Simulation summary

C (carbon) (space group No. 227), [001] axis strained uniaxially by -2% by vdW-DF-cx -> lowest zone-center optical phonon frequency (negative if imaginary) 1324 1/cm
CrFe3O6 (space group R3) by PBE -> E_form -1.5 eV atom⁻¹
HfZrO4 (space group Cmmm), at 12 GPa by HSE06@PBE -> computed minimum direct energy gap 5.834 eV
Cs2CdSe2O6 (space group No. 166) by PW91 (remark: doubtful: it includes the strain energy of another functional's geometry) -> E_form -1.3 eV atom⁻¹
SnMgO2 (tin magnesium oxide) (space group No. 99), at p = 8 GPa by r2SCAN+D3(BJ) -> unit cell dimension a 3.745 Å, lattice parameter c 4.037 Å, crystal density 5.134 g/cm^3, mean nearest-neighbour distance 2.013 Å, distance from magnesium to the closest atom in its first coordination shell 1.967 Å, longest Mg bond length in the first coordination shell 1.967 Å
face-centered cubic thallium metal, shear strain of +1.5% between the [001] and [110] directions by WC -> N(E) within ~0.2 eV of EF 0.546 states/eV per atom, Fermi-surface average of vF 11.50 10⁵ m/s, ΔE vs. the undeformed cell 0.063 meV per atom, shear stress component 0.091 GPa
Zn3CrAlO6 (zinc chromium aluminum oxide) (space group No. 160) by r2SCAN -> net magnetization 0.3 μB per atom
W-Ni compound WNi (space group No. 123), +1.6% biaxial strain parallel to (001), zero out-of-plane strain by CHGNet 0.3.0 (machine-learned potential) (remark: without LO-TO splitting) -> ω_max(Γ) 189 1/cm
SnGePb6 (space group No. 111), -0.75% biaxial strain parallel to (001) by r2SCAN -> unit cell dimension a 6.676 Å, lattice parameter c 6.875 Å, crystal density 7.774 g/cm^3, mean nearest-neighbour distance 2.856 Å, distance from lead to the closest atom in its first coordination shell 2.791 Å, longest Pb bond length in the first coordination shell 2.984 Å
TiGeSi (space group F222) by PBEsol -> N(E) within ~0.2 eV of EF 0.374 states/eV per atom
Ru-Mg compound RuMg (space group No. 123) by PBEsol -> N(E) within ~0.2 eV of EF 1.399 states/eV per atom, Fermi-surface average of vF 3.659 10⁵ m/s
BaMg2P2 (space group P-3m1), +2.25% biaxial strain in the (0001) plane by PBEsol -> computed minimum direct energy gap 1.790 eV
Ga8N5P3 (space group No. 156) by PBE -> cell volume per atom 15 Å^3/atom
TaNiSi (tantalum nickel silicide) (space group No. 216) by PBEsol -> E_form -0.4 eV atom⁻¹
Ru-Ni-Cu compound RuNi2Cu (space group No. 160) by r2SCAN+rVV10 -> N(E) within ~0.2 eV of EF 1.071 states/eV per atom, Fermi-surface average of vF 3.223 10⁵ m/s, spin polarization P close to the Fermi level -21.23 %, maximum site-projected spin moment 0.654 Bohr magnetons
Pb2ZrHfO6 (lead zirconium hafnium oxide) (space group No. 225) by MACE-MPA-0 (machine-learned potential) (remark: without LO-TO splitting) -> ω_max(Γ) 800 1/cm
Ni-Al compound Ni3Al4 (space group No. 12), [001] axis strained uniaxially by -0.5% by PBE -> unit cell dimension a 11.46 Å, b lattice parameter 3.888 Å, lattice parameter c 4.776 Å, crystal density 4.656 g/cm^3, mean nearest-neighbour distance 2.415 Å, distance from nickel to the closest atom in its first coordination shell 2.405 Å
GaSe (space group P63/mmc), on the lattice of GaS by HSE06 -> computed minimum direct energy gap 2.537 eV [measured: unstrained GaSe (P63/mmc): smallest direct gap 1.97 eV (powder, diffuse reflectance)]
Zr2TaNb2N5 (zirconium tantalum niobium nitride) (space group No. 160) by PBEsol -> N(E) within ~0.2 eV of EF 0.415 states/eV per atom
KLiNb2S6 (potassium lithium niobium sulfide) (space group No. 155) by HSE06@PBE (remark: doubtful: the gap is so narrow that the bands may be crossed or inverted) -> computed band-gap energy 0.0 eV
Li2HfO3 (space group C2/c) by MACE-MPA-0 (machine-learned potential) -> cell volume per atom 10 Å^3/atom
Li3Fe3PdO8 (lithium iron palladium oxide) (space group No. 166), +1.6% biaxial strain parallel to (0001), zero out-of-plane strain by AM05+U -> net magnetization 1.0 μB per atom
InAlAs2 (indium aluminum arsenide) (space group No. 156) by PBEsol -> computed band-gap energy 0.4 eV
GeSi11 (space group C2) by r2SCAN -> cell volume per atom 20 Å^3/atom
SnSrTi2O6 (tin strontium titanium oxide) (space group No. 38) by mBJ (remark: doubtful) -> hole eff. mass (directional harmonic avg.) 1.426 m₀
Ni2GeSi (space group P21/m), at 7.5 GPa by PBEsol -> unit cell dimension a 5.120 Å, b lattice parameter 3.381 Å, lattice parameter c 5.532 Å, crystal density 7.563 g/cm^3, mean nearest-neighbour distance 2.269 Å, distance from silicon to the closest atom in its first coordination shell 2.245 Å
PtNi4Si10 (space group R-3m) by SevenNet-0 (machine-learned potential) -> cell volume per atom 14 Å^3/atom
sinoite (disilicon dinitride oxide) by MACE-MPA-0 (machine-learned potential) (remark: without LO-TO splitting) -> ω_max(Γ) 1030 1/cm
Ga5YN6 (gallium yttrium nitride) (space group No. 156) by PET-OMAD-S+D3(BJ) (machine-learned potential) -> lowest zone-center optical phonon frequency (negative if imaginary) -31.55 1/cm
Sc5FeSb3 (scandium iron antimonide) (space group No. 193) by PBE (remark: doubtful) -> average nearest-neighbor distance at the 6-coordinate Fe site 2.629 Å
GaAlSb2 (gallium aluminum antimonide) (space group No. 160), +2.4% biaxial strain parallel to (0001) by PET-OMAD-S (machine-learned potential) -> lowest zone-center optical phonon frequency (negative if imaginary) 51.26 1/cm
Pb4Ge5C (space group No. 160) by r2SCAN (remark: doubtful: it includes the strain energy of another functional's geometry) -> E_form 0.6 eV atom⁻¹